Calculated properties

| formula | symmetry | system | theory | volume [Å³/atom] | observed |
|---|---|---|---|---|---|
| NaLiS | P42/mmc | - | PET-MAD-S 1.6 (machine-learned potential) | 19.6 | - |
| In3Al4P4As3 | R3m | - | DFT-PBEsol | 23.5 | - |
| orthorhombic Pd2Nb | Fmmm | - | SOGGA | 15.4 | - |
| tetragonal B5N2P2As | I-4m2 | at 5 gigapascals | r²SCAN+rVV10 | 9.4 | - |
| GeSi7 | Cm | -2.4% biaxial strain in the (001) plane | GFN1-xTB (tight binding) | 21.6 | - |
| hexagonal CaNaAt3 | P6_3/mmc | - | r²SCAN+D3(BJ)-ATM | 47.3 | - |
| cubic Ca3GeO5 | P-43m | - | DFT-HSE06 | 14.4 | - |
| triclinic C5H3ClN2O2 | P1 | - | rVV10 | 11.2 | volume = 11.50 Å³/atom (100 K, diffraction) |